DFT results

PBE predicts that a 2D sheet of rhombohedral SnBiSbTe4 in R3m (2L) (remark: doubtful) has an ionization energy of 4.76 eV.
revPBE+D3 gives a (010)-oriented α-La2S3 surface (slab thickness = 6.1 Å) an ionization energy of 4.70 eV.
PBE gives the (100) surface of Rb2SnO2 in P212121 (11.8 Å film) an ionization energy of 2.98 eV.
LDA predicts that a 2D sheet of rhombohedral BiSbSeTe2 in R3m (3L) (remark: doubtful) has an ionization energy of 5.01 eV.
PBEsol gives a (11-20)-oriented rhombohedral Mg2AsI surface in R3m (slab thickness = 8.8 Å) an ionization energy of 5.14 eV.
r2SCAN+rVV10 predicts that a (110)-oriented zinc-blende AlN surface (slab thickness = 4.6 Å) has an ionization energy of 5.35 eV. As measured, AlN (P63mc) has an ionisation energy of 9.5 eV (air-exposed epitaxial film, unchanged after sputter and anneal, synchrotron ARUPS).
PBE+D3(BJ) gives a sheet of Pt4Se3S3Te2 (remark: doubtful) an ionization energy of 4.83 eV.
HSE06@PBE gives a sheet of Bi2SSeTe in R3m (1 layer) (remark: doubtful) an ionization energy of 6.27 eV.
HSE06@PBE predicts that a (0001)-oriented alpha-quartz GeO2 surface in P3221 (slab thickness = 9.5 Å) has an ionization energy of 9.59 eV.
HSE06@PBE gives a (11-20)-oriented trigonal CdMgTe2 surface in P3m1 (slab thickness = 11.4 Å) an ionization energy of 6.01 eV.
PBE+D4 predicts that a (110)-oriented chalcopyrite CuAlTe2 surface (slab thickness = 4.2 Å) has an ionization energy of 5.44 eV.
PBEsol predicts that a (001)-oriented monoclinic FeTaO4 surface in P21/c (slab thickness = 5.1 Å) (remark: not the ground state) has an ionization energy of 6.01 eV.
r²SCAN predicts that a (100)-oriented orthorhombic Al2SeS surface in Pmn21 (slab thickness = 11.2 Å) has an ionization energy of 5.49 eV.
PBE gives a (100)-oriented monoclinic Ga2Al3Sb5 surface in C2 (slab thickness = 19.4 Å) an ionization energy of 4.57 eV.
r²SCAN gives a (110)-oriented cubic CdTe surface in F-43m (slab thickness = 11.3 Å) an ionization energy of 5.52 eV. Measurements on it find an ionisation energy of 5.79 eV (single crystal, (110) face, 1x1 surface).
PBE predicts that a (001)-oriented cubic MgO surface in Fm-3m (slab thickness = 10.5 Å) has an ionization energy of 5.02 eV. Experimentally, MgO (Fm-3m) has an ionisation energy of 6.7 eV (MIES).
PBE gives a (110)-oriented zinc-blende InP surface (slab thickness = 12.6 Å) an ionization energy of 5.19 eV. When the (110) surface of InP (F-43m) is measured, the ionisation energy is 5.69 eV ((110) face, photoelectric threshold).
LDA gives a 2D sheet of rhombohedral GeBiSbTe4 in R3m (1 layer thick) an ionization energy of 5.15 eV.
PBEsol+D3(BJ) gives a (110)-oriented sphalerite-type CdSe surface (slab thickness = 12.9 Å) an ionization energy of 5.68 eV. When CdSe (wurtzite, P63mc) is measured, the ionisation energy is 6.62 eV ((110) face, photothreshold).
RPBE predicts that a (11-20)-oriented alpha-GeTe surface (slab thickness = 10.4 Å) has an ionization energy of 4.40 eV.
LDA gives a sheet of SnPb3O4 in I4mm (2 layers) (remark: doubtful) an ionization energy of 5.01 eV.
revPBE predicts that a (11-20)-oriented trigonal SnSi5 surface in P3m1 (H-terminated 6.0 Å slab) has an ionization energy of 4.76 eV.
AM05 gives a (110)-oriented zinc-blende InAs surface (slab thickness = 17.2 Å) an ionization energy of 4.76 eV. In experiments on it, the ionisation energy is 5.37 eV (single crystal, (110) face, 1x1 surface).
HSE06@PBE gives a (100)-oriented tetragonal Cd3SSe2 surface in I-4m2 (slab thickness = 4.3 Å) an ionization energy of 6.32 eV.
PBE gives the (010) surface of FeAsS in P21/c (14.0 Å film) (remark: doubtful) an ionization energy of 4.70 eV.
PBE gives the (110) surface of ZrSnS4 in Imma (7.6 Å film) an ionization energy of 6.11 eV.
PBEsol predicts that a (11-20)-oriented trigonal CdAs2O6 surface in P-31m (slab thickness = 4.9 Å) has an ionization energy of 7.73 eV.
PBE gives a 2D sheet of BiSbI6 an ionization energy of 6.35 eV.
PBE+D3(BJ) gives a sheet of 3R-WS2 in R3m (2 layers) (remark: doubtful) an ionization energy of 5.28 eV. Experimentally, WS2 (R3m) has an ionisation energy of 5.74 eV (film, 1 layer).
PBE gives a 2D sheet of In2Ga2TeSe3 (remark: doubtful) an ionization energy of 5.54 eV.
PBEsol gives a 2D sheet of Sc2Se2Te (remark: doubtful) an ionization energy of 5.50 eV.
HSE06 gives a (11-20)-oriented trigonal ScCuS2 surface in P3m1 (slab thickness = 3.8 Å) an ionization energy of 6.05 eV.